Simulation summary

MnS (P6_3/mmc), at a pressure of 20 GPa; DFT-PBE; density of states N(E) averaged over approximately EF ± 0.2 eV 0.423 states/eV per atom; average electron speed at the Fermi level 2.809 10⁵ m/s; largest on-site spin moment 2.231 μ_B [experiment: MnS (α, Fm-3m) at ambient pressure: ordered moment = 5 μB (for Mn, low temperature, neutron diffraction)]
Be (P6_3/mmc); revPBE; density of states N(E) averaged over approximately EF ± 0.2 eV 0.060 states/eV per atom
NbWSSe3 (P3m1), ε_biax = -1% in the (0001) plane; PBE+D3(BJ); density of states N(E) averaged over approximately EF ± 0.2 eV 0.485 states/eV per atom; strain energy per atom 3.127 meV/atom; average in-plane stress (σxx + σyy)/2 (tensile > 0) -2.338 GPa
Ni2Ge (P63/mmc), at 20 GPa; DFT-r2SCAN; density of states N(E) averaged over approximately EF ± 0.2 eV 0.527 states/eV per atom
Mn2Co4GaSn (R-3m); DFT (LDA); density of states N(E) averaged over approximately EF ± 0.2 eV 0.485 states/eV per atom; spin polarization near EF 58.33 %; largest on-site spin moment 3.159 μ_B
hcp Cu (P63/mmc); LDA+SOC; density of states N(E) averaged over approximately EF ± 0.2 eV 0.327 states/eV per atom; average electron speed at the Fermi level 9.580 10⁵ m/s
Cu2Sb-type MnAlGe (P4/nmm); DFT-PBE; density of states N(E) averaged over approximately EF ± 0.2 eV 0.498 states/eV per atom; spin polarization near EF -12.61 %; largest on-site spin moment 1.992 μ_B [experiment: ordered moment = 1.4 μB (powder, for Mn, neutron diffraction)]
LaPdGa6 (P4/mmm); PBE+rVV10L; density of states N(E) averaged over approximately EF ± 0.2 eV 0.325 states/eV per atom
TlBiSe2 (R-3m), lattice fixed to that of TlBiS2; DFT-r2SCAN; density of states N(E) averaged over approximately EF ± 0.2 eV 0.006 states/eV per atom
B2 TiFe; DFT-r2SCAN; density of states N(E) averaged over approximately EF ± 0.2 eV 0.192 states/eV per atom; average electron speed at the Fermi level 5.873 10⁵ m/s
NaTiO3 (P4mm); DFT-r2SCAN; density of states N(E) averaged over approximately EF ± 0.2 eV 0.563 states/eV per atom
B27-TiB, +2.25% shear, axes [001] and [010]; DFT-PBEsol; density of states N(E) averaged over approximately EF ± 0.2 eV 0.498 states/eV per atom; strain energy per atom 3.382 meV/atom; stress in shear 4.628 GPa
YHF (F-43m), at a pressure of 12 GPa; PW91+U; density of states N(E) averaged over approximately EF ± 0.2 eV 0.379 states/eV per atom; average electron speed at the Fermi level 4.663 10⁵ m/s
Ti2MoN3 (Immm), at a pressure of 8 GPa; DFT-r2SCAN; density of states N(E) averaged over approximately EF ± 0.2 eV 0.411 states/eV per atom
ZrBrCl (P4/nmm); SCAN; density of states N(E) averaged over approximately EF ± 0.2 eV 1.556 states/eV per atom
TiCo2Ta (P4/mmm); DFT-PBEsol (remark: not the ground state); density of states N(E) averaged over approximately EF ± 0.2 eV 1.375 states/eV per atom; average electron speed at the Fermi level 2.904 10⁵ m/s; spin polarization near EF -3.04 %; largest on-site spin moment 0.753 μ_B
TiTaGe2 (Cmmm), at a pressure of 5 GPa; DFT-r2SCAN; density of states N(E) averaged over approximately EF ± 0.2 eV 0.507 states/eV per atom
NbTiWSi6 (P2); DFT-r2SCAN; density of states N(E) averaged over approximately EF ± 0.2 eV 0.324 states/eV per atom
Co3Pd3In2Bi2 (Pmm2); DFT-r2SCAN; density of states N(E) averaged over approximately EF ± 0.2 eV 0.565 states/eV per atom; spin polarization near EF -16.64 %; largest on-site spin moment 1.737 μ_B
HfTi3Si4 (Pm); rSCAN; density of states N(E) averaged over approximately EF ± 0.2 eV 0.267 states/eV per atom
Ta3NbC4 (Cmmm), uniaxial [001] strain of +3%; LAK; density of states N(E) averaged over approximately EF ± 0.2 eV 0.308 states/eV per atom
NiSi2 (Fm-3m); SCAN; density of states N(E) averaged over approximately EF ± 0.2 eV 0.279 states/eV per atom; average electron speed at the Fermi level 6.788 10⁵ m/s
NbTaCSi (Pmm2); DFT-r2SCAN; density of states N(E) averaged over approximately EF ± 0.2 eV 0.498 states/eV per atom; average electron speed at the Fermi level 3.047 10⁵ m/s
WCrSiN (Pmm2); revPBE; density of states N(E) averaged over approximately EF ± 0.2 eV 0.511 states/eV per atom; average electron speed at the Fermi level 2.715 10⁵ m/s; spin polarization near EF 13.05 %; largest on-site spin moment 1.212 μ_B
IrMnCoSi (F-43m); DFT-r2SCAN (remark: doubtful); density of states N(E) averaged over approximately EF ± 0.2 eV 0.221 states/eV per atom; spin polarization near EF 99.04 %
MoReS3Se (Pm); DFT (LDA); density of states N(E) averaged over approximately EF ± 0.2 eV 0.514 states/eV per atom
Ga4C (P-43m), at a pressure of 8 GPa; SCAN; density of states N(E) averaged over approximately EF ± 0.2 eV 0.285 states/eV per atom
TaSe2, sheet; DFT (LDA); density of states N(E) averaged over approximately EF ± 0.2 eV 0.798 states/eV per atom
Li2Sn2C3 (R3m), ε_biax = +1.6% in the (0001) plane; DFT-PBEsol; density of states N(E) averaged over approximately EF ± 0.2 eV 0.349 states/eV per atom; strain energy per atom 4.123 meV/atom; average in-plane stress (σxx + σyy)/2 (tensile > 0) 3.104 GPa
NbW2Si6 (C222); DFT-PBE; density of states N(E) averaged over approximately EF ± 0.2 eV 0.254 states/eV per atom
Sr2WReO6 (Fm-3m); DFT-PBEsol; density of states N(E) averaged over approximately EF ± 0.2 eV 0.310 states/eV per atom
PtCoO2 delafossite, ε_biax = -0.75% in the (11-20) plane; revPBE (remark: doubtful); density of states N(E) averaged over approximately EF ± 0.2 eV 0.152 states/eV per atom